Q: What does DFT-PBEsol give for Ni$_2$CoSi$_6$ in Cmcm?
A: The D$_{calc}$ is 5.01 g cm⁻³, the energy relative to competing phases is -13 meV atom⁻¹ and the DOS at the Fermi level is 0.14 per eV per atom.

Task: estimate the DFT-r2SCAN result for a Ru$_2$Sc$_2$La$_2$KAs$_2$O$_5$(103) slab in I4/mmm.
Answer: surface formation energy 1.24 J/m^2

Q: What does DFT-r2SCAN give for Ir$_3$LaO$_6$ in C2/m?
A: The net spin moment is 0.00 Bohr magnetons per atom.

Q: What does DFT-r2SCAN give for ZnW$_2$Nb$_2$Ti$_2$ in I4/mmm?
A: The bulk modulus is 173 GPa.

Q: What does r²SCAN+rVV10 give for CuAgSiTe$_3$ in Cc (temperature: 300)?
A: The κ$_{ph}$ ∥ c (300 K, BTE, r2SCAN) is 1.69 W m-1 K-1.

Task: estimate the DFT-HSE06 result for Zn$_3$Ca$_2$Ba$_2$As$_3$F$_5$ in R$\bar{3}$m.
Answer: calculated VBM–CBM gap 1.23 eV

Task: estimate the DFT-r2SCAN result for AlGeO2N in Cc.
Answer: formation enthalpy -1.77 eV atom⁻¹

Q: What does DFT-r2SCAN give for CoZrSb in P6$_3$mc?
A: The bulk modulus is 133 GPa.
In experiments on CoZrSb (F-43m), the bulk modulus is 135 GPa.

Q: What does r²SCAN+rVV10 give for GeClF$_2$ in I4/mcm?
A: The net spin moment is 0.00 Bohr magnetons per atom.

Task: estimate the HSEsol result for PtCsBS$_3$ in Cmcm.
Answer: atomic volume 25.8 A^3/atom

Q: What does HSEsol give for SnYCsS$_4$ in P$\bar{1}$?
A: The formation enthalpy is -1.41 eV atom⁻¹.

Task: estimate the r²SCAN, for the best-conducting or the mean polarisation result for ReAlO$_4$ in Cmmm (remark: above a zero of ε1 at 0.34 eV that is too damped to count).
Answer: E$_{pl}$ of the lowest plasmon mode (best-conducting or average polarization) 21.70 eV

Task: estimate the r²SCAN+rVV10 result for cobaltite (CoAsS).
Answer: G-modulus 123 GPa and Young's modulus E 290 GPa

Q: What does r²SCAN+rVV10 give for Nd$_2$Te$_3$ in Pnma (remark: 4f moments left out)?
A: The net spin moment is 0.00 Bohr magnetons per atom.

Task: estimate the r²SCAN+rVV10 result for ordered Cs$_2$CdGe$_{0.5}$Si$_{0.5}$Te$_4$ in Cc.
Answer: formation enthalpy -0.76 eV atom⁻¹

Q: What does DFT-r2SCAN give for a tetragonal Pt$_2$Si(213) slab?
A: The surface formation energy is 1.52 J/m^2.

Q: What does DFT-r2SCAN give for PbSr$_2$ in P6$_3$/mmc?
A: The formation enthalpy is -0.68 eV atom⁻¹.

Q: What does r²SCAN+rVV10 give for an ordered Cd$_2$In$_{0.5}$Ga$_{0.5}$AsS$_2$(310) slab in Cm?
A: The surface formation energy is 0.56 J/m^2.

Q: What does DFT-PBEsol give for Ta$_3$Ti$_3$N$_7$ in R3?
A: The calculated VBM–CBM gap is 0.00 eV.

Q: What does r²SCANh give for Zn$_2$Si$_5$P$_4$H$_4$ in I$\bar{4}$2d?
A: The formation enthalpy is -0.11 eV atom⁻¹.

Q: What does r²SCANh give for ordered Ga$_{0.5}$Al$_{0.5}$Sb$_{0.75}$As$_{0.25}$ in C2 (remark: without LO-TO splitting)?
A: The highest phonon wavenumber at q = 0 (without LO–TO splitting) is 339 cm⁻¹.

Task: estimate the DFT-r2SCAN result for ZnBe$_3$V$_2$ in P6$_3$/mmc.
Answer: formation enthalpy -0.18 eV atom⁻¹

Task: estimate the PBEsol, with HSE06's band energies result for Si$_{11}$As$_4$ in F$\bar{4}$3m (carriers: both).
Answer: hole mobility μ$_h$ along the most favorable axis, calculated with full matrix elements 120 cm²/Vs, hole weighted mobility μ$_w$ (mobility × DOS mass^(3/2)) 410 cm²/Vs, hole transport lifetime τ$_{tr}$ 36 fs, abs(S) at n$_h$ = 10¹⁸ cm⁻³ (same model) 550 μV K⁻¹, relative contribution of acoustic modes to the resistivity of holes, to the nearest 5% 20 % and HSE06 valence-band density-of-states mass 2.31 m0

Task: estimate the r²SCAN+rVV10 result for Bi$_4$Pb$_7$Te$_{11}$Se$_2$ in P$\bar{1}$.
Answer: calculated VBM–CBM gap 0.94 eV